## Pb2TiSnO6 [P4/mmm], on the lattice of Ba2TiSnO6
mBJ results
theoretical bandgap: 2.8 eV

## KLi7O4 [P-43m]
PBE+D2 results
hole effective mass (harmonic mean over directions): 3.091 mₑ

## Pb2CoZnS4 [P4/mmm, #123]
PBEsol results
average volume per atom: 24 Å3/atom

## RuCoPdSi6 [P3m1, #156]
PET-OMat-S (machine-learned potential) results
remark: without LO-TO splitting
highest phonon wavenumber at q = 0 (without LO–TO splitting): 362 cm-1

## Hf2ZrS2Se4 [Cm, #8]
PBE+D3(BJ) results
hole effective mass (harmonic mean over directions): 0.274 mₑ

## WMoO6 [P4cc, #103], under an applied pressure of 7.5 GPa
SevenNet-0 (machine-learned potential) results
average volume per atom: 13 Å3/atom

## SnSiO4 [Cmmm, #65]
PBE+U results
average volume per atom: 10 Å3/atom

## Cs2SrSnCl6 [P4/mmm]
PET-OMAD-S (machine-learned potential) results
average volume per atom: 34 Å3/atom

## TaVO4 [Cmmm, #65]
PBEsol results
net magnetization: 0.3 μB/atom

## LaBiAl2O6 [R32, #155], -4.5% equibiaxial strain in (0001), other strain components zero
PBE results
E_strained − E_unstrained: 72.73 meV per atom
average of the two in-plane principal stresses (tension taken as positive): -25.31 GPa

## Zr2CO [P4/mmm, #123]
MACE-MPA-0 (machine-learned potential) results
remark: without LO-TO splitting
highest phonon wavenumber at q = 0 (without LO–TO splitting): 395 cm-1

## WMo [Cmmm, #65]
PBE+rVV10L results
density of states within about 0.4 eV of the Fermi energy: 0.570 states/eV per atom

## β-GaN
optB86b-vdW results
theoretical bandgap: 1.7 eV
experiment: band gap = 3.23 eV (β, 300 K, direct)

## CsRbPdIBr5 [Imm2, #44]
HSE06@PBE results
theoretical bandgap: 1.1 eV

## HfO2 [P4_2/nmc, #137]
HSE06@PBE results
theoretical minimum direct band gap: 6.530 eV
experiment: HfO2 (phase not stated): smallest direct gap = 5.9 eV

## Sc4InN5 [R-3m, #166], -2% equibiaxial strain in (0001)
LDA results
average of the two in-plane principal stresses (tension taken as positive): -10.71 GPa

## Sr2TiNbO6 [P4/mmm], +0.8% uniaxial strain along [110]
PBEsol results
average volume per atom: 12 Å3/atom

## Sr2ZrSnO6 [I4/m, #87], +0.75% equibiaxial strain in (001)
r2SCAN results
(001) out-of-plane strain: -0.444 %

## L12 MgAg3, +1.5% equibiaxial strain in (001)
EAM (force field) results
softest optical mode frequency at q = 0 (negative if unstable): 93.82 cm-1

## GaSc5N6 [Amm2, #38], -1% equibiaxial strain in (001)
PET-OMAD-S (machine-learned potential) results
E_strained − E_unstrained: 2.104 meV per atom
average of the two in-plane principal stresses (tension taken as positive): -2.634 GPa

## orthorhombic perovskite SrSnO3 [Pnma, #62]
rigid-ion Morse (force field) results
average volume per atom: 13 Å3/atom
experiment: volume = 13.13 Å³/atom (diffraction)

## SrAg2Si2 [I4/mmm, #139], -1% equibiaxial strain in (001)
PET-OMAD-S (machine-learned potential) results
softest optical mode frequency at q = 0 (negative if unstable): 95.21 cm-1

## LiFeO2 [I41/amd]
PBE results
highest spin magnetic moment among all atomic sites: 3.756 Bohr magnetons
experiment: LiFeO2 (tetragonal, I41/amd): ordered moment = 4.5 μB (for Fe, 77 K)

## rock-salt TiC [Fm-3m]
GFN1-xTB (tight binding) results
remark: without LO-TO splitting
highest phonon wavenumber at q = 0 (without LO–TO splitting): 380 cm-1